Computed values

Compound; Space group; System; Functional; Remark; Result; experimental value
Sn4Se3S; Cm; -; BEEF-vdW; -; computed Eg^dir 1.382 eV; Sn4Se3S (alloy, Pnma): band gap 0.99 eV (77 K)
tetragonal Pb3Si5; I-42m, no. 121; in the unit cell of Sn3Si5; r²SCAN+rVV10; -; computed Eg^dir 0.345 eV; -
rhombohedral Cd2Zn5O7; R3m, no. 160; -; HISS; -; computed Eg^dir 2.063 eV; -
PbZnSe2; Cm; on the lattice of CdZnSe2; HSE; -; computed Eg^dir 2.008 eV; -
orthorhombic SiO2 (silica); C222_1, no. 20; -; HLE17; -; computed Eg^dir 7.055 eV; SiO2 (P42/mnm): optical gap 8.75 eV (single crystal, 290 K, optical absorption threshold)
BeZnS2; P-4m2; +3% uniaxial strain along [001], other dimensions held; WC; -; computed Eg^dir 3.021 eV; -
B3As2Sb; I-4m2; -1% biaxial strain in the (001) plane; evGW0@r²SCAN; -; computed Eg^dir 1.666 eV; -
trigonal Mg2CdZn3S6; P3m1, no. 156; -; r²SCAN+rVV10; -; computed Eg^dir 1.347 eV; -
monoclinic La4S2TeSeH4; C2/m, no. 12; +0.75% (010) biaxial strain; MGGAC; -; computed Eg^dir 2.628 eV; -
Bi4As2Se3; P-3m1; -1% uniaxial strain along [1-100]; HSE06+D3; -; "computed Eg^dir 0.815 eV; strain energy 0.853 meV/atom; uniaxial stress (tension positive) -0.851 GPa"; -
cubic gallium nitride; -; [111] axis strained uniaxially by +3%; HSE; -; computed Eg^dir 2.746 eV; unstrained GaN (zincblende, F-43m): band gap 3.23 eV (direct, modulated photoreflectance)
tetragonal BaTiN2; I-42d, no. 122; -; M05-2X; -; computed Eg^dir 5.345 eV; -
trigonal Na3HCl2; P-3m1, no. 164; -; DSH; -; computed Eg^dir 7.416 eV; -
orthorhombic Sb2Te5; Fdd2, no. 43; -; HSE; -; computed Eg^dir 1.816 eV; -
monoclinic La3H3I2ClBr3; Cm, no. 8; -; HSE06+D3(BJ); -; computed Eg^dir 4.534 eV; -
In4AlPAs4; Imm2; -; LDA; doubtful: the gap is so narrow that the bands may be crossed or inverted; computed Eg^dir 0.104 eV; -
monoclinic Au2CdGeS3Se; Cm, no. 8; -; AM05; -; computed Eg^dir 0.608 eV; -
2H-barium nickelate; P6_3/mmc, no. 194; [0001] axis strained uniaxially by -3%; HISS+SOC; -; "computed Eg^dir 3.863 eV; strain energy 11.62 meV/atom; uniaxial stress (tension positive) -9.701 GPa"; -
tetragonal Ba2LaNbO6; I4/m, no. 87; [100] axis strained uniaxially by +1.6%; HSE; -; "computed Eg^dir 4.668 eV; strain energy 1.609 meV/atom; uniaxial stress (tension positive) 2.009 GPa"; -
rhombohedral LuC3O6H3; R3m, no. 160; -; GGA-PBEsol; -; computed Eg^dir 3.785 eV; -
monoclinic Cu2ZnSiS4 (copper zinc silicon sulfide); Pc, no. 7; -0.75% (001) biaxial strain; HSE; -; computed Eg^dir 3.124 eV; unstrained Cu2ZnSiS4 (wurtz-stannite, Pmn21): smallest direct gap 3.32 eV (300 K)
RbAg2YCl6; R-3; on the lattice of KAg2YCl6; TM; -; computed Eg^dir 3.401 eV; -
trigonal Cd5HgS5Se; P3m1, no. 156; -; HSE; -; computed Eg^dir 1.136 eV; -
RbCd4P2As; R-3m; -; HSE; -; computed Eg^dir 0.561 eV; -
monoclinic Ag2Al2SSe3; C2, no. 5; -; DSH; -; computed Eg^dir 3.084 eV; -
CuInSiSe4; I-4; -; r²SCAN; -; computed Eg^dir 1.415 eV; -
half-Heusler ZrNiGe; F-43m; -; evGW0@r²SCAN; -; computed Eg^dir 1.880 eV; -
monoclinic Rb2H2S; C2/c, no. 15; -; HSE; -; computed Eg^dir 4.424 eV; -
tetragonal ordered Mg0.5Hg0.5S; P-4m2, no. 115; [100] axis strained uniaxially by -1%; r²SCAN; -; computed Eg^dir 1.495 eV; -
tetragonal LuScIn2N4; I4/mmm, no. 139; at a pressure of 8 GPa; TASK; -; computed Eg^dir 1.411 eV; -
YInF6; Fm-3m; -; RS-DDH; -; computed Eg^dir 11.40 eV; -
CsKZrF6; P312; -; r²SCAN; -; computed Eg^dir 7.666 eV; -